Simulation summary

With PET-OMat-S (machine-learned potential), we obtain for Cu2GaAl2 in P3m1 a V/N of 15 Å3/atom.

With SCAN, we obtain for a sheet of MoSe2 a valence band maximum below the vacuum level of 5.6 eV.

With DFT (PBE), we obtain for Zr4Fe4Si5P2 in I4/mmm a ΔH_f of -0.8 eV per atom.

Calculations on Sr2TiSnO6 in Pmm2 with DFT (PBEsol) yield a V/N of 13 Å3/atom.

With LDA+U, we obtain for TiTaO4 in Cmmm (at 10 GPa) a calculated band gap of 0.0 eV.

With DFT (r2SCAN), we obtain for TaNb3As2P2 in Pmm2 (-1.2% uniaxial strain along [001]) a V/N of 17 Å3/atom.

In experiments on AgInTe2 (chalcopyrite, I-42d) at ambient pressure, the density is 6.12 g/cm³ (X-ray). Calculations on AgInTe2 in P-4m2 (at 1.5 GPa) with DFT (PBE) yield an a-axis length of 4.536 Å, a length of lattice vector c of 6.509 Å, a density of 5.925 g/cm3, an average nearest-neighbor distance of 2.774 Å, a minimum first-shell distance around In of 2.828 Å and a longest In bond length in the first coordination shell of 2.828 Å.

With DFT (PBEsol), we obtain for LuLaRu6Si4 in P6/mmm (-1% biaxial strain in the (0001) plane) a V/N of 16 Å3/atom.

Experimentally, ZrGeO4 (I41/a) has a highest zone-centre phonon of 802 cm⁻¹ (powder, Raman spectroscopy). With DFT (PBEsol), we obtain for ZrGeO4 in P-421m (remark: without LO-TO splitting) a highest-frequency Γ mode without LO–TO splitting of 790 cm^-1.

Calculations on Ca2TiCrO6 in P4/mmm with PBE+U yield a net magnetic moment μ of 0.2 μ_B/atom.

Calculations on Cd2Zn3S4Se in R3m (at 1.5 GPa) with r²SCAN+rVV10 yield a CBM effective mass of 0.17 m_e.

With DFT (LDA), we obtain for CoGa4 in Im-3m an average DOS within approximately ±0.4 eV of the Fermi level of 0.702 states/eV per atom and a largest normal-mode wavenumber at the simulation cell's Brillouin-zone center of 326.8 cm^-1.